[DFT (PBE)] monoclinic ordered Sc0.8In0.2N [C2/m], neutral interstitial oxygen, 30-site supercell, all Δμ = 0 relative to the elemental phases (remark: doubtful: it includes the strain energy of another functional's geometry): E_form = 1.41 eV
[PBE+rVV10L] orthorhombic Al2CuIr [Cmme], (110) facet, slab thickness = 10.8 Å: calculated bandgap energy = 0.00 eV
[rev-vdW-DF2] trigonal NbTaC [P3m1], (11-20) facet, slab thickness = 6.2 Å: electron work function = 3.81 eV
[rSCAN] antifluorite K2Te, (111) facet, slab thickness = 9.5 Å (remark: doubtful: it includes the strain energy of another functional's geometry): surface energy per unit area = 0.16 J m-2
[DFT (PBEsol)] trigonal SnSi2Ge3 [P3m1], aluminum on the tin site, 1/4 substitution (remark: doubtful: it includes the strain energy of another functional's geometry): substitutional energy = -0.21 eV
[DFT (PBEsol)] Al3Cu2, (010) surface slab, slab thickness ca. 9 Å, Miller indices {331} in the underlying cubic lattice, Mg substitution at the outermost Al positions: average nearest-neighbor distance = 2.544 Å, distance between the outermost atomic planes = 8.446 Å, distance from a substituted site to the nearest host atom in the film = 2.669 Å
[r2SCAN meta-GGA] AgInBi [Imm2]: density of states within about 0.2 eV of the Fermi energy = 0.419 states/eV per atom, mean Fermi velocity ⟨v_F⟩ = 9.710 10⁵ m/s
[PBE+D3(BJ)] Au4Br3Cl [Imm2]: density = 8.137 g cm⁻³, average nearest-neighbor distance = 2.390 Å, lattice parameter along the a axis = 6.926 Å, lattice parameter b = 7.021 Å, lattice constant c = 8.923 Å, mean separation ⟨d⟩ between chlorine and its 2 closest neighbors = 2.320 Å
[HSE06 hybrid DFT] GaAl2P3 [P3m1], (11-20) surface, 3.9 Å film: calculated bandgap energy = 2.87 eV
[DFT (PBEsol)] NbVC [P3m1], neutral C vacancy, 27-atom cell: average nearest-neighbor outward relaxation at the defect site = 0.073 Å, largest atomic shift in the host crystal = 0.116 Å
[PBEsol+D3(BJ)] In3PAsSb [Imm2], (010) surface, 6.5 Å film: electron affinity (EA) = 4.50 eV
[PET-OMAD-S (machine-learned potential)] tetragonal Al2AgNiRu [I4mm], palladium on the ruthenium site, 1/5 substitution: substitutional energy = -1.24 eV
[r²SCAN+rVV10] orthorhombic PbMg [Pmma], (100) facet, slab thickness = 8.0 Å: electron work function = 3.79 eV
[RPBE+D3] orthorhombic Al2InAs3 [Imm2], (010) facet, slab thickness = 12.4 Å: calculated bandgap energy = 0.95 eV
[DFT (PBEsol)] CoNb2O6 [C2/m]: mean separation ⟨d⟩ between niobium and its 6 closest neighbors = 2.021 Å
[PBE+D3(BJ)] Sb2S2Te [Cm]: lattice parameter along the a axis = 6.944 Å, lattice parameter b = 4.009 Å, lattice constant c = 9.582 Å, density = 5.583 g cm⁻³, average nearest-neighbor distance = 2.819 Å, mean separation ⟨d⟩ between sulfur and its 3 closest neighbors = 2.779 Å
[DFT (PBE)] C [Fd-3m]: Voigt–Reuss–Hill shear modulus = 521.1 GPa, E_Hill = 1119 GPa, second-order elastic constant C11 = 1057 GPa, second-order elastic constant C12 = 126.8 GPa, second-order elastic constant C44 = 562.1 GPa, ν_VRH = 0.073; vs observed: shear modulus = 535.7 GPa (295 K, Voigt-Reuss-Hill average of measured elastic constants), Young's modulus = 1000 GPa (diamond, type IIa), C11 = 1076 GPa (diamond, single crystal, 293 K, ultrasonic), C12 = 125 GPa (cubic, single crystal), C44 = 576 GPa (cubic, single crystal), Poisson's ratio = 0.07 (diamond, indenter)
[DFT (PBEsol)] monoclinic ordered GeS0.5Te0.5 [Cm], aluminum on the germanium site (site 1 of 2), 1/18 substitution: lattice parameter along the a axis = 7.211 Å, lattice parameter b = 3.971 Å, lattice constant c = 6.802 Å, average nearest-neighbor distance at the 6-coordinate dopant site = 2.702 Å, atomic volume change ΔΩ/Ω_0 = -0.666 %
[DFT (PBE)] C15 HfNi2 [Fd-3m], Co substituting for Ni, 1 in 16: lattice parameter along the a axis = 6.916 Å, average nearest-neighbor distance at the 6-coordinate dopant site = 2.447 Å, atomic volume change ΔΩ/Ω_0 = -0.221 %
[MACE-MPA-0+D3(BJ) (machine-learned potential)] monoclinic MoWSSe3 [Cm], two-dimensional crystal, 1 layer thick: cleavage energy E_cl = 0.49 J m-2
[DFT-LDA] trigonal PtSTe [P3m1], two-dimensional crystal, 1 layer thick (remark: doubtful): electron affinity (EA) = 4.16 eV
[PBE0] MoSeTe [Pmma]: calculated widest DOS gap near the Fermi level E_F = 1.733 eV, calculated electronic gap between occupied and empty levels = 1.733 eV
[DFT (PBE)] PdCoSi4 [P4/mmm], Au substituting for Pd, 1 in 4 (remark: doubtful: it includes the strain energy of another functional's geometry): substitutional energy = 1.36 eV
[DFT (PBEsol)] rhombohedral Sn4GeS3Te2 [R3m], (010) facet, slab thickness = 4.2 Å: ionization potential = 4.83 eV
[DFT (PBEsol)] monoclinic Cs2SiSe3 [C2/m]: Voigt–Reuss–Hill shear modulus = 5.99 GPa, E_Hill = 15.69 GPa
[r2SCAN meta-GGA] rhombohedral ScGeSbTe4 [R3m], magnesium on the antimony site, 1/4 substitution (remark: doubtful: it includes the strain energy of another functional's geometry): substitutional energy = -2.19 eV
[MACE-MPA-0 (machine-learned potential)] cubic TaZrBa2O6 [Fm-3m], neutral vacant tantalum site, 40-site supercell, all Δμ = 0 relative to the elemental phases: E_form = 3.97 eV
[PET-OMAD-S (machine-learned potential)] FeB-type TiSi, (001) facet, slab thickness = 5.0 Å: surface energy per unit area = 2.44 J m-2
[DFT (PBE)] 1T-PtSe2 [P-3m1], sheet, 1 layer: ionization potential = 5.56 eV
[DFT (PBE)] trigonal NbTa2C3 [P-3m1], (10-10) facet, slab thickness = 11.0 Å: surface energy per unit area = 3.25 J m-2
[DFT-LDA] tetragonal Al2NiCo [P4/mmm], (110) facet, slab thickness = 10.2 Å (remark: doubtful): electron work function = 5.02 eV
[PBEsol+D3(BJ)] orthorhombic MgGeN2 [Pna21], (100) facet, slab thickness = 13.7 Å (remark: doubtful: it includes the strain energy of another functional's geometry): surface energy per unit area = 2.16 J m-2